DFT results

Within r²SCAN, an antimony dopant on a tin site in SnZnGe2O7 in C2, No. 5 (substitution level 1/4) is found to have a lattice constant a of 6.703 Å, a lattice constant b of 8.486 Å, a lattice constant c of 4.928 Å, a mean distance from the doped site to its 6 nearest neighbours of 2.028 Å and a change in volume per atom of 0.920 %.
Na substituting for Cu in Cu3N in Pm-3m (1 in 24) was studied in r²SCAN50, where its theoretical widest gap near the Fermi level equals 3.419 eV and its theoretical gap between filled and empty levels equals 3.419 eV. As measured, undoped Cu3N (anti-ReO3, Pm-3m) has an optical gap of 1.92 eV (UV-vis absorption).
Neutral antisite vanadium on the niobium sublattice in VNbGe2Sb2 in P4mm, No. 99 (24-atom supercell, referenced to the pure elements) was studied in MACE-MPA-0 (machine-learned potential), where its defect formation energy equals 0.88 eV.
SrSiVBiO8 in P3 was studied in GGA-PBEsol (remark: doubtful: the cell and its end members may not have kept one structure), where its energy of mixing from SrSiV2O8 and SrSiBi2O8 in the P-3 structure equals 34.89 meV/atom.
InIr2Mg in P4/mmm, No. 123 was studied in HSE, where its density of states within about 0.4 eV of the Fermi level equals 0.235 states/eV per atom.
The neutral selenium vacancy in Pb4S3Se in P2/m, No. 10 (32-atom supercell, referenced to the pure elements) was studied in HSE (remark: doubtful: it includes the strain energy of another functional's geometry), where its defect formation energy equals 2.25 eV.
the (110) Pb2HgBr4 surface in C2/m, No. 12 (slab thickness = 12.7 Å) was studied in optPBE-vdW, where its ionization energy equals 6.13 eV.
Fe3Pt2Pd in P4/mmm was studied in rev-vdW-DF2, where its density of states within about 0.2 eV of the Fermi level equals 0.645 states/eV per atom, its spin polarisation near the Fermi level equals -44.11 % and its largest spin moment on one atom equals 2.842 μB.
the (10-10) AlCu2IrSc4 surface in R-3m, No. 166 (slab thickness = 6.6 Å) was studied in r²SCAN, where its surface energy equals 1.65 J/m2.
Within HISS, neutral antisite sulfur on the tellurium sublattice in a sheet of Bi2STeI2 (36 atoms/cell) is found to have a theoretical widest gap near the Fermi level of 2.218 eV and a theoretical gap between filled and empty levels of 2.218 eV.
Sn3Cu4Au in Pmm2, No. 25 was studied in HSEsol, where its density of states within about 0.4 eV of the Fermi level equals 0.345 states/eV per atom.
Within r²SCAN, the (100) FeMnCaGe2 surface in I-4m2, No. 119 (slab thickness = 3.9 Å) (remark: doubtful: it includes the strain energy of another functional's geometry) is found to have a surface energy of 1.26 J/m2.
the (11-20) HfBe2 surface in P6/mmm, No. 191 (slab thickness = 7.5 Å) was studied in optB86b-vdW, where its theoretical band gap equals 0.00 eV.
Within HSE06+D3, a sheet of TaMoReS6 in Cm (1 layer) is found to have a theoretical band gap of 1.72 eV.
Within HSE12s, Ni8Co3Fe in P-31m, No. 162 is found to have a net moment of 1.44 μB/atom.
Within HSE, the (11-20) zinc metasilicate surface in R3m, No. 160 (slab thickness = 9.4 Å) is found to have a theoretical smallest direct gap of 4.811 eV.
Within PET-MAD-S 1.6+D3(BJ) (machine-learned potential), the (110) HfCu2S3 surface in C2/m, No. 12 (slab thickness = 7.2 Å) is found to have a surface energy of 0.81 J/m2.
Na2NiFeF7 in Imma was studied in r²SCAN (remark: not the ground state), where its largest spin moment on one atom equals 4.173 μB. In the lab, it shows an ordered moment of 5 μB (weberite, for Fe).
The neutral phosphorus vacancy (site 1 of 3) in In4P3Sb in P1, No. 1 (32 atoms/cell) was studied in r²SCAN+rVV10 (remark: doubtful: the moment doesn't fit the electron count, so bands are partly filled on this k-mesh), where its net spin moment of the cell equals 0.667 μB and its largest spin moment on one atom equals 0.071 μB.
A cesium dopant on a rubidium site in YRbS2 in R-3m, No. 166 (substitution level 1/7) was studied in HSE06@PBE, where its theoretical widest gap near the Fermi level equals 3.356 eV and its theoretical gap between filled and empty levels equals 3.356 eV. In the lab, YRbS2 (R-3m) shows an optical gap of 4.04 eV (at room temperature, from photoluminescence excitation spectra, on an Eu-doped single crystal).
Within GGA-PBEsol, an antimony dopant on a sulfur site in chalcopyrite copper aluminum disulfide in I-42d, No. 122 (substitution level 1/16) (remark: doubtful) is found to have a net spin moment of the cell of 0.104 μB and a largest spin moment on one atom of 0.022 μB.
Ag2Cu3Pd2 in Cm, No. 8 was studied in EAM (force field), where its volume equals 14.4 Å³/atom.
the (001) Zn3Zr2 surface in Cmcm, No. 63 (slab thickness = 4.2 Å) was studied in r²SCAN, where its surface energy equals 1.60 J/m2.
Within HSE, a chlorine dopant on a sulfur site in ZnCu2SiS2Se2 in C2, No. 5 (6.25% Cl doping) (remark: doubtful: the cells may differ in a second way, such as a distortion that only some of them made, so their differences needn't come from the stated change) is found to have a theoretical widest gap near the Fermi level of 1.938 eV.